## L12 Pd3Sn (No. 221), -1.5% biaxial strain in the (111) plane
SG4 results
lowest optical phonon at the zone centre (negative if imaginary): 117.2 cm⁻¹

## PbSi3O8 (No. 10)
DFT (r2SCAN) results
volume: 9.2 Å³/atom

## TiPtSi (No. 189)
r2SCAN+rVV10 results
remark: doubtful: it includes the strain energy of another functional's geometry
energy relative to the Pnma structure: 45.32 meV/atom

## CaTe (No. 221), at 1.5 GPa
DFT (r2SCAN) results
volume: 29.1 Å³/atom
experiment: CaTe (Fm-3m) at ambient pressure: volume = 31.93 Å³/atom (diffraction)

## RbAg2CuS2 (I4/mmm)
v2-sregTM results
mean electron mass: 0.23 m_e

## RePd2 (Cmcm), on the lattice of ReNi2
HISS results
calculated band gap: 0.00 eV

## Hg3SeTe2 (No. 119), -2.25% uniaxial strain along [100]
DFT (r2SCAN) results
energy relative to the unstrained cell: 2.031 meV/atom
uniaxial stress, positive in tension: -0.882 GPa

## Sc2In2AlN5 (No. 160)
DFT (PBEsol) results
calculated band gap: 1.74 eV

## Sc2CuAl3 (No. 8)
MACE-MPA-0 (machine-learned potential) results
energy of formation: -0.45 eV/atom

## Ga4SiGeSe2 (I-4)
PBEsol+D3(BJ) results
hole mass (harmonic mean over directions): 0.132 m_e
energy of mixing from Ga2SiSe and Ga2GeSe in the I-42d structure: 0.238 meV/atom

## HfMo2O (Cmmm)
hybrid DFT (HSE06) results
volume: 14.4 Å³/atom

## PdPtNi2GeSi (No. 99), -0.8% uniaxial strain along [110]
DFT (r2SCAN) results
lowest optical phonon at the zone centre (negative if imaginary): 90.46 cm⁻¹

## In4B2As3Sb3 (No. 156)
DFT (r2SCAN) results
volume: 26.7 Å³/atom

## RbKSrCaSb2 (No. 25)
DFT (PBEsol) results
highest zone-centre vibration of the computed cell: 190.6 cm⁻¹
energy of mixing from RbKCa2Sb2 and RbKSr2Sb2 in the P4mm structure: 9.260 meV/atom

## Pb3SiGe4 (No. 38)
LAK results
density of states within about 0.2 eV of the Fermi level: 0.119 states/eV per atom

## FrOsF6 (No. 166)
r2SCAN+rVV10 results
volume: 18.7 Å³/atom